Compound  Symmetry  Case  Theory  Mean atomic volume [A^3/atom]  expt.
hexagonal diamond Si  -  +0.8% strain applied along the [11-20] axis  GGA-PBE  20.6  unstrained Si (Fd-3m): volume 20.02 Å³/atom (diffraction)
tetragonal ordered Cd0.5Hg0.5S  P-4m2, No. 115  -  PET-OMAD-S (machine-learned potential)  25.0  -
CsCl-type TiRu  -  -  PET-MAD-S 1.6 (machine-learned potential)  14.5  volume 14.47 Å³/atom (diffraction)
orthorhombic AgK2P  Cmcm, No. 63  -  WC  27.6  volume 28.14 Å³/atom (diffraction)
wurtzite ZnO  -  -  rSCAN  11.8  volume 11.90 Å³/atom (293 K, diffraction)
orthorhombic Mo2TiNb  Cmmm, No. 65  -  LDA  15.4  -
cubic CaKF3  -  -  GGA-PBEsol  17.2  -
c-BN  -  at a pressure of 4 GPa  r²SCAN  5.8  BN (F-43m) at ambient pressure: volume 5.91 Å³/atom (diffraction)
trigonal WHf2CN2  P3m1, No. 156  -  PET-MAD-S 1.6 (machine-learned potential)  11.4  -
cubic KF  Fm-3m, No. 225  -1% (001) biaxial strain  PET-OMat-S (machine-learned potential)  19.6  unstrained KF (Fm-3m): volume 19.11 Å³/atom (diffraction)
cubic PbMgLi2  Fm-3m, No. 225  -  r²SCAN  19.2  volume 19.49 Å³/atom (diffraction)
orthorhombic CoB  Pnma, No. 62  -  GGA-PBEsol  7.5  volume 7.86 Å³/atom (diffraction)
B1 TiC  -  -0.8% (110) biaxial strain  GGA-PBEsol  9.8  unstrained TiC (Fm-3m): volume 10.13 Å³/atom (diffraction)
chalcopyrite GaLiTe2  -  -  PET-OMAD-S (machine-learned potential)  29.3  -
cubic Zn2Au  Fm-3m, No. 225  -  GGA-PBE  19.0  -
hexagonal ordered NbAs0.5P0.5  P-6m2, No. 187  -  GGA-PBEsol  16.3  -
hexagonal LiBC  P63/mmc, No. 194  at a pressure of 6 GPa  PBE+D3  7.2  -
ZrMoN  P3m1  -  MACE-MPA-0 (machine-learned potential)  13.9  -
wurtzite CdS  P63mc, No. 186  at a pressure of 6 GPa  LDA  22.1  CdS (P63mc) at ambient pressure: volume 25.12 Å³/atom (diffraction)
beta-cristobalite SiO2  I-42d, No. 122  +2% (001) biaxial strain  PET-OMAD-S+D3(BJ) (machine-learned potential)  14.9  unstrained SiO2 (P3221): volume 12.55 Å³/atom (diffraction)
wurtzite BeO  P63mc, No. 186  -  LDA  6.6  volume 6.90 Å³/atom (diffraction)
lonsdaleite (C)  P63/mmc  -  PET-OMAD-S (machine-learned potential)  5.6  volume 5.66 Å³/atom (diffraction)
wurtzite GaN  -  -2% (0001) biaxial strain  SevenNet-0 (machine-learned potential)  11.4  unstrained GaN (P63mc): volume 11.52 Å³/atom (diffraction)
hexagonal IrPt3  P-6m2, No. 187  -  GGA-PBEsol  14.9  -
rhombohedral ordered HgSe0.5Te0.5  R3m, No. 160  -  r²SCAN  32.6  -
tetragonal ordered HgSe0.25Te0.75  P-4m2, No. 115  -  PET-OMAD-S (machine-learned potential)  33.1  -
L10 PdAu  P4/mmm  -  GGA-PBEsol  15.7  -
PtS  P42/mmc  -  PET-MAD-S 1.6 (machine-learned potential)  18.6  volume 18.36 Å³/atom (diffraction)
cubic SnNb3  -  -  LAK  19.7  volume 18.42 Å³/atom (diffraction)
hexagonal ReB2  P63/mmc, No. 194  -  PET-MAD-S 1.6 (machine-learned potential)  9.1  volume 9.08 Å³/atom (diffraction)
trigonal Au3CsS2  P-3m1, No. 164  -  WC  28.7  volume 28.11 Å³/atom (diffraction)
NaCl-type MgSe  -  +1.5% strain applied along the [110] axis  GGA-PBE  21.6  -